| crystal | symmetry | functional | cell volume per atom [Å³/atom] | experiment |
|---|---|---|---|---|
| monoclinic Mn3FeRh6 | Cm | r2SCAN | 14 | - |
| tetragonal K2ZnSnSe4 | I-42m | r2SCAN | 28 | - |
| Sr2AgInP2H2 | Pmna | r2SCAN | 20 | - |
| orthorhombic Cs2Cd3Te4 | Pnma | r2SCAN+rVV10 | 38 | Cs2Cd3Te4 (Ibam): volume = 37.08 Å³/atom (diffraction) |
| MgSiN2 | P-4m2 | r2SCAN | 10 | - |
| cubic Ag3Sn3Ge2Sb6 | I-43m | HSEsol | 28 | - |
| orthorhombic Au2Zn3 | Cmcm | r2SCAN+rVV10 | 15 | - |
| tetragonal Ti2InN | P4/nmm | r2SCAN | 15 | - |
| alpha-tin telluride | - | r2SCAN | 33 | SnTe (Fm-3m): volume = 31.45 Å³/atom (diffraction) |
| normal spinel Mg2TiO4 | Fd-3m | r2SCAN+U+rVV10 | 10 | - |
| grumiplucite (Bi2HgS4) | C2/m | r2SCAN+D4 | 26 | volume = 25.32 Å³/atom (diffraction) |
| hexagonal RbNbS2 | P63/mmc | r2SCAN+rVV10 | 21 | - |
| trigonal KAl3SnP4 | P3m1 | r2SCAN+rVV10 | 23 | - |
| triclinic HfB2O5 | P-1 | r2SCAN | 10 | - |
| orthorhombic MgHf2CoNi2Sb3 | Pnma | r2SCAN | 18 | - |
| orthorhombic lutetium borate | Cmcm | r2SCAN+rVV10 | 10 | LuBO3 (R-3c): volume = 11.31 Å³/atom (diffraction) |
| rhombohedral nickel(III) oxide | R-3 | r2SCAN+U | 9 | - |
| orthorhombic Zn3BeS4 | Pmn21 | r2SCAN | 18 | - |
| rhombohedral LiTi4C3ON | R3m | r2SCAN | 10 | - |
| Ba3LaAlTiO8 | Pc | r2SCAN | 16 | - |
| LaTa2O6 | Pnma | r2SCAN | 13 | - |
| orthorhombic In2GeTe3 | Imm2 | r2SCAN | 30 | - |
| rhombohedral CsLuMg6S8 | R-3m | HSE06 | 24 | - |
| monoclinic Bi2HfO4Se | P21/c | r2SCAN+rVV10 | 16 | - |